Task: estimate the vdW-DF-cx result for the (010) surface plane of AlSc₄N₅ in Immm, No. 71 (8.9-Å-thick slab).
Answer: VBM depth below vacuum 3.59 eV

Q: What does PET-MAD-S 1.6 (machine-learned potential) give for VTa₂B₆ in R3̄m, No. 166?
A: The K0 is 238 GPa.

Q: What does LDA give for AlGa₃P₄ in Amm2, No. 38?
A: The cell volume per atom is 19.8 A^3/atom.

Task: estimate the PBE result for a sheet of Ge2SSe in P21/m (1 layer).
Answer: VBM depth below vacuum 4.61 eV
In the lab, Ge2SSe (alloy, Pnma) shows an ionisation energy of 5.6 eV (XPS).

Q: What does PBE give for the (112̄0) surface plane of NbTaC₂ in R3̄m, No. 166 (7.8-Å-thick slab)?
A: The E_vac − EF is 4.00 eV.

Task: estimate the PET-OMat-S+D3(BJ) (machine-learned potential) result for zinc-blende GaAs in F-43m.
Answer: cell volume per atom 23.0 A^3/atom
When it is measured, the volume is 22.59 Å³/atom (diffraction).

Task: estimate the HSE06@PBE result for the (112̄0) surface plane of AlGaP₂ in P3m1, No. 156 (11.5-Å-thick slab).
Answer: CBM depth below vacuum 3.80 eV

Task: estimate the LDA result for ZnSnSe₂ in R3m, No. 160 (remark: doubtful: the gap is so narrow that the bands may be inverted).
Answer: CBM effective mass 0.31 mₑ